First-principles data

Within DFT-PBEsol, SnGe6C (space group P3m1) (+1% uniaxial strain along [0001]) is found to have a V/N of 21.3 Å³/atom.
orthorhombic SnTiS4 (space group Imma, orthorhombic) was studied in DFT-PBEsol, where its V/N equals 21.2 Å³/atom.
Within revPBE+D3(BJ), AlN (aluminium nitride) is found to have a V/N of 10.3 Å³/atom. Measurements on AlN (P63mc) find a volume of 10.43 Å³/atom (diffraction).
Within DFT-PBE, rhombohedral SnGeSeTe (space group R3m, rhombohedral) (+3% uniaxial strain along [0001]) is found to have a V/N of 28.9 Å³/atom.
wurtzite GaN (space group P63mc) (-1% biaxial strain in the (0001) plane) was studied in DFT-PBE, where its V/N equals 11.6 Å³/atom. In experiments on unstrained GaN (P63mc), the volume is 11.52 Å³/atom (diffraction).
Al2GaAs3 (space group I-4m2) was studied in GFN1-xTB (tight binding), where its V/N equals 22.4 Å³/atom.
BCT-zinc(II) oxide (at 3 GPa) was studied in DFT-PBEsol, where its V/N equals 12.1 Å³/atom. Experimentally, ZnO (P63mc) at ambient pressure has a volume of 11.90 Å³/atom (298 K, diffraction).
trigonal Cd2AsCl (space group P3m1, trigonal) (at 3 GPa) was studied in PBE+D3(BJ), where its V/N equals 25.3 Å³/atom.